Calculated properties

CLi2N2 (I4/mmm), +1.8% shear deformation between [100] and [001] / GGA-PBEsol (remark: without LO-TO splitting) / highest zone-center phonon: 2062 cm-1 [lab value: unstrained CLi2N2 (I4/mmm): highest zone-centre phonon = 2035 cm⁻¹ (powder, diffuse-reflectance FTIR)]
B2 RuSc (Pm-3m), ε_biax = +1% in the (001) plane / GGA-PBE (remark: without LO-TO splitting) / highest zone-center phonon: 206 cm-1
CsCl-type CsI (Pm-3m) / GGA-PBEsol (remark: without LO-TO splitting) / highest zone-center phonon: 59 cm-1 [lab value: highest zone-centre phonon = 63.7 cm⁻¹ (give or take 1.7)]
cubic Rb2Se / GGA-PBEsol (remark: without LO-TO splitting) / highest zone-center phonon: 100 cm-1
MgTe3Zn2 (I-4m2) / GGA-PBEsol (remark: without LO-TO splitting) / highest zone-center phonon: 285 cm-1
C2Hf2NTa (P-3m1) / GGA-PBEsol (remark: without LO-TO splitting) / highest zone-center phonon: 654 cm-1
ordered Ta0.5Nb0.5C (P-6m2) / GGA-PBEsol (remark: without LO-TO splitting) / highest zone-center phonon: 688 cm-1
F2HNa (R-3m), at p = 2 GPa / LDA (remark: without LO-TO splitting) / highest zone-center phonon: 1887 cm-1 [lab value: F2HNa (R-3m) at ambient pressure: highest zone-centre phonon = 1500 cm⁻¹ (A2u, HF2 asymmetric stretch, broad band, vibrational and neutron spectroscopy)]
marcasite-type FeSe2 (Pnnm), +2% uniaxial strain along [001] / GGA-PBEsol (remark: without LO-TO splitting) / highest zone-center phonon: 319 cm-1
CdCl2-type Br2Cd, at p = 2 GPa / PBE+D3(BJ) (remark: without LO-TO splitting) / highest zone-center phonon: 166 cm-1
KNO3 (R3m) / GGA-PBEsol (remark: without LO-TO splitting) / highest zone-center phonon: 1365 cm-1
AgMo3 (Pm-3m) / PET-OMAD-S (machine-learned potential) (remark: without LO-TO splitting) / highest zone-center phonon: 237 cm-1